DFT results

Compound & Space group & Case & lab value & Functional & Calculated band gap [eV] \\
\hline
ordered Ge$_{1.5}$Si$_{1.5}$N$_4$ & C2 & - & - & r²SCAN+D3(BJ) & 3.56 \\
CuF$_4$P & Cmmm & at 8 GPa & - & PBE & 0.00 \\
BaClSb & Cc & uniaxial ε_[010] = +1.5%, ε$_⊥$ = 0 & - & GLLB-SC & 0.75 \\
ordered FeGa$_{0.6}$Al$_{0.4}$ & C2/m & - & - & PBEsol & 0.00 \\
Ge$_2$O$_5$Y$_2$ & P$\bar{3}$m1 & - & - & HSE06@PBE & 1.55 \\
barium tin titanium oxide (Ba$_2$SnTiO$_6$) & Amm2 & uniaxial ε_[001] = +1.5%, ε$_⊥$ = 0 & - & HSE06+D3(BJ) & 3.81 \\
tin bismuth telluride (SnBi$_2$Te$_4$) & - & two-dimensional crystal & - & HSE06@PBE & 0.96 \\
tin molybdenum oxide (SnMoO$_5$) & I4mm & at 1.5 GPa & - & HSE06@PBE & 3.41 \\
BiSbSeTe$_2$ & Cm & - & - & r²SCAN0 & 0.98 \\
GePd$_2$Pt$_2$Si$_3$ & Pm & - & - & PBE & 0.00 \\
Zn$_4$Te$_2$SSe & No. 5 & Amm2 ordering & - & AM05 & 0.93 \\
BiGe$_2$SbTe$_5$ & R3m & - & - & r²SCAN+rVV10 & 0.28 \\
zinc indium selenide (ZnIn$_2$Se$_4$) & C2 & - & ZnIn2Se4 (defect chalcopyrite, I-4): band gap 1.82 eV (298 K) & PBE+D3(BJ) & 0.97 \\
PtNiSi & F-43m & +1.5% biaxial strain in the (110) plane & unstrained PtNiSi (P-62m): band gap 0 eV (metallic, no gap) & PBE & 0.00 \\
ruthenium cobalt palladium silicide (RuCoPd$_2$Si$_8$) & P4mm & +3% equibiaxial strain in (001) & - & PBE & 0.00 \\
indium gallium oxide (InGaO$_3$) & I4/mcm & at 9 GPa & InGaO3 (β-Ga2O3 type, C2/m) at ambient pressure: band gap 3.3 eV (approximate) & PBE & 0.57 \\
indium gallium phosphide (In$_2$GaP$_3$) & Imm2 & - & - & GW (G₀W₀@PBEsol) & 1.68 \\
ordered Hf$_{0.5}$Ti$_{0.5}$N & P4/mmm & +2.4% shear, axes [100] and [001] & - & PBEsol & 0.00 \\
LiCaInF6 & P-31c & - & - & PBE0@PBE & 8.47 \\
scandium indium nitride (Sc$_2$InN$_3$) & P$\bar{3}$m1 & - & - & HSE06 & 2.15 \\
Al$_3$B$_5$N$_8$ & Pmm2 & at 8 GPa & - & rev-vdW-DF2 & 2.20 \\
ordered TaSi$_{0.5}$Ge$_{0.5}$ & Pmm2 & ε_[010] = +0.5%, uniaxial & - & PBEsol & 0.00 \\
hafnium molybdenum oxide (HfMoO$_5$) & Pmn2$_1$ & - & - & HSE06@PBE & 2.44 \\
Hf2ZrGeO8 & P2/m & -1.5% biaxial strain in the (001) plane, other dimensions held & - & TPSS & 2.94 \\
ordered ZrS$_{1.5}$Se$_{0.5}$ & P3m1 & - & - & HSEsol & 1.02 \\
sodium gold rhenium oxide (NaAuRe$_2$O$_8$) & I$\bar{4}$ & at the lattice parameters of CuAuRe$_2$O$_8$ & - & HSE06 & 2.33 \\
BiNa$_6$Sb & P$\bar{6}$m2 & at the lattice parameters of Na$_6$AsBi & - & revPBE & 0.23 \\
monoclinic WO3 & P21/c & at 4 GPa & WO3 (P21/c) at ambient pressure: band gap 2.7 eV & HSE06@PBE & 3.10 \\
Ge$_3$N$_8$Zr$_3$ & R3 & +0.8% equibiaxial strain in (0001) & - & PBE & 1.07 \\
Zn2GaAl3O8 & Cm & - & - & PBE & 2.19 \\
intermetallic TiNb & R$\bar{3}$m & - & - & r2SCAN & 0.00 \\
rock-salt titanium carbide & - & at 3 GPa & - & LDA & 0.00 \\